| crystal | space group | case | functional | remark | result | experiment |
|---|---|---|---|---|---|---|
| MgZnSeS | P1 | on the lattice of MgCdSeS | DFT (PBEsol) | without LO-TO splitting | maximum zone-center phonon frequency (no LO-TO splitting) 298 cm^-1 | - |
| InPbSb | P63mc, #186 | - | DFT-LDA | doubtful | electronic density of states near the Fermi level (within about 0.2 eV) 0.371 states/eV per atom | - |
| Co2AlSi | Fm-3m | - | r2SCAN meta-GGA | - | ΔEf -0.53 eV/atom | - |
| MgMnO2 | P4/mmm, #123 | - | r2SCAN meta-GGA | not the ground state | mean atomic volume 10.2 Å3/atom | - |
| cubic double perovskite barium zinc tungstate | - | - | r2SCAN meta-GGA | without LO-TO splitting | maximum zone-center phonon frequency (no LO-TO splitting) 813 cm^-1 | highest zone-centre phonon 822 cm⁻¹ (powder, Raman) |
| Al3GaP2As2 | Amm2 | +0.8% uniaxial strain along [100] | DFT (PBEsol) | doubtful | ε(0) 11.8 | - |
| Nb2Pd | Fmmm, #69 | +1% biaxial strain in the (100) plane | DFT (PBEsol) | - | minimum optical phonon frequency ω_min at the Γ point (imaginary modes negative) 76.33 cm^-1 | - |
| ZrRhNiCu | Pmmm, #47 | +4.5% uniaxial strain along [001] | r2SCAN meta-GGA | - | a 3.557 Å; unit-cell parameter b 3.858 Å; c-axis lattice parameter 4.165 Å; mass density 9.193 g/cm3; mean nearest-neighbour (NN) spacing 2.624 Å; shortest Rh–neighbor distance in the first coordination shell 2.624 Å | - |